hexagonal In$_3$Cl$_2$I in P$\bar{6}$m2, No. 187
functional: HSE06@PBE
calculated smallest direct gap: 1.653 eV

tetragonal Ga$_5$AlAs$_6$ (gallium aluminum arsenide) in P$\bar{4}$m2, No. 115, P = 6 GPa
functional: HSE06@PBE
calculated smallest direct gap: 1.913 eV

rock-salt CaS in Fm-3m, -1% uniaxial strain along [001]
functional: GW (G₀W₀@LDA)
calculated smallest direct gap: 5.074 eV
experiment: unstrained CaS (Fm-3m): smallest direct gap 5.3 eV

rhombohedral ordered Ge$_{2.5}$Si$_{0.5}$N$_4$ in R$\bar{3}$m, No. 166
functional: r²SCAN+rVV10
calculated smallest direct gap: 2.655 eV

willemite-II Si$_3$N$_4$ in I$\bar{4}$3d, No. 220, P = 15 GPa
functional: GFN1-xTB (tight binding)
calculated smallest direct gap: 5.084 eV
experiment: Si3N4 (cubic spinel, Fd-3m) at ambient pressure: band gap 4.8 eV (powder, soft X-ray absorption and emission spectroscopy)

tetragonal Na$_2$LiInP$_2$ (sodium lithium indium phosphide) in P$\bar{4}$m2, No. 115
functional: DFT (PBE)
calculated smallest direct gap: 0.448 eV

ordered In$_{0.75}$Ga$_{0.25}$Se, two-dimensional structure
functional: HSE06@PBE
calculated smallest direct gap: 2.179 eV

MgBe2N2 in P-3m1
functional: HSE06@PBE
calculated smallest direct gap: 6.860 eV

rhombohedral In$_2$GaAlO$_6$ (indium gallium aluminum oxide) in R3, No. 146, under biaxial strain of +1.6% in the (0001) plane, other dimensions fixed
functional: DFT (PBE)
calculated smallest direct gap: 1.818 eV

Re2Se3S, sheet
functional: HSE06 hybrid DFT
calculated smallest direct gap: 2.023 eV

cubic LaYAl$_2$O$_6$ (lanthanum yttrium aluminum oxide) in Fm$\bar{3}$m, No. 225
functional: PW91
calculated smallest direct gap: 3.166 eV

cubic Na$_3$PSe$_4$ in I$\bar{4}$3m, No. 217, lattice parameters set to Na$_3$SbSe$_4$ values
functional: HSE06@PBE
calculated smallest direct gap: 2.253 eV